{"formula": "BaCa₂P₂", "sg": "No. 164", "xc": "HSE06", "calculated smallest direct band-gap energy Eg,dir [eV]": 2.25, "bandgap calculated with spin–orbit coupling (SOC) [eV]": 2.16}
{"formula": "TiWMo2O8", "sg": "Cmc21", "xc": "HSE06", "calculated smallest direct band-gap energy Eg,dir [eV]": 2.02, "bandgap calculated with spin–orbit coupling (SOC) [eV]": 1.92, "crystal density [g/cc]": 6.73, "E_hull (compound itself excluded from the hull) [meV per atom]": 74}
{"formula": "Cl₆GeTi", "sg": "No. 146", "xc": "HSE06", "calculated smallest direct band-gap energy Eg,dir [eV]": 2.61}
{"formula": "Al₂As₂Ca", "sg": "No. 166", "xc": "HSE06+D3", "calculated smallest direct band-gap energy Eg,dir [eV]": 1.91, "crystal density [g/cc]": 3.64, "E_hull (compound itself excluded from the hull) [meV per atom]": 43}
{"formula": "PbPoSnTe", "sg": "No. 160", "xc": "HSE06", "calculated smallest direct band-gap energy Eg,dir [eV]": 0.53}
{"formula": "orthorhombic AgInS₂", "xc": "HSE06", "calculated smallest direct band-gap energy Eg,dir [eV]": 1.61, "measured": "band gap 2.01 eV (10 K, photoluminescence)"}
{"formula": "Na2In2Sb7As", "sg": "P21/m", "xc": "HSEsol", "calculated smallest direct band-gap energy Eg,dir [eV]": 0.69, "crystal density [g/cc]": 5.42, "E_hull (compound itself excluded from the hull) [meV per atom]": 24}
{"formula": "HfO₆Ti₂", "sg": "No. 60", "xc": "HSE06", "calculated smallest direct band-gap energy Eg,dir [eV]": 4.92, "bandgap calculated with spin–orbit coupling (SOC) [eV]": 4.90, "crystal density [g/cc]": 6.56, "E_hull (compound itself excluded from the hull) [meV per atom]": 21}
{"formula": "Sr3CaCo4N4", "sg": "Pmmm", "xc": "HSE06", "calculated smallest direct band-gap energy Eg,dir [eV]": 0.79}
{"formula": "Cd₂CsMgRbTe₄", "sg": "No. 46", "xc": "r2SCAN+rVV10", "calculated smallest direct band-gap energy Eg,dir [eV]": 2.36}
{"formula": "BeO", "sg": "No. 186", "xc": "r2SCAN", "calculated smallest direct band-gap energy Eg,dir [eV]": 8.53, "measured": "BeO (wurtzite, P63mc): band gap 10.6 eV"}
{"formula": "BiBrCdO₂", "sg": "No. 62", "xc": "HSE06+D3", "calculated smallest direct band-gap energy Eg,dir [eV]": 3.32, "crystal density [g/cc]": 6.88, "E_hull (compound itself excluded from the hull) [meV per atom]": 24}
{"formula": "Li2Ba3ZrSi2O8(SO4)2", "sg": "P-3", "xc": "r2SCAN", "calculated smallest direct band-gap energy Eg,dir [eV]": 4.68}
{"formula": "Bi₂O₅Sr₂", "sg": "No. 62", "xc": "HSE06", "calculated smallest direct band-gap energy Eg,dir [eV]": 3.33, "crystal density [g/cc]": 6.48, "E_hull (compound itself excluded from the hull) [meV per atom]": -29, "measured": "Bi2O5Sr2 (phase not stated): density 6.628 g/cm³ (from XRD lattice parameters)"}
{"formula": "AsGeInS", "sg": "No. 160", "xc": "HSE06", "calculated smallest direct band-gap energy Eg,dir [eV]": 1.43}
{"formula": "Cd2As3P", "sg": "C2", "xc": "HSE06", "calculated smallest direct band-gap energy Eg,dir [eV]": 1.62}
{"formula": "wurtzite-derived MoN₄Zn₃", "xc": "HSE06", "calculated smallest direct band-gap energy Eg,dir [eV]": 3.56, "bandgap calculated with spin–orbit coupling (SOC) [eV]": 3.28}
{"formula": "GeMn₃O₁₄Tb₄", "sg": "No. 166", "xc": "HSE06", "remark": "4f levels left out", "calculated smallest direct band-gap energy Eg,dir [eV]": 3.04, "bandgap calculated with spin–orbit coupling (SOC) [eV]": 2.94}
{"formula": "B8 MgTe", "xc": "HSE06", "calculated smallest direct band-gap energy Eg,dir [eV]": 2.82, "measured": "MgTe (F-43m): band gap 3.67 eV (2 K)"}
{"formula": "O₂Sr", "sg": "No. 71", "xc": "HSE06", "calculated smallest direct band-gap energy Eg,dir [eV]": 4.35}
{"formula": "As₃CuK₃LiSi", "sg": "No. 174", "xc": "HSE06", "calculated smallest direct band-gap energy Eg,dir [eV]": 0.71, "bandgap calculated with spin–orbit coupling (SOC) [eV]": 0.64}
{"formula": "Mo₃NaSe₅Tc₃Te₃", "sg": "No. 1", "xc": "HSE06", "calculated smallest direct band-gap energy Eg,dir [eV]": 1.41}
{"formula": "P₂S₃Se₃Sn", "sg": "No. 146", "xc": "HSE06", "calculated smallest direct band-gap energy Eg,dir [eV]": 1.68}
{"formula": "BF₇S", "sg": "No. 62", "xc": "HSE06+D3", "calculated smallest direct band-gap energy Eg,dir [eV]": 7.63, "crystal density [g/cc]": 2.38, "E_hull (compound itself excluded from the hull) [meV per atom]": -19}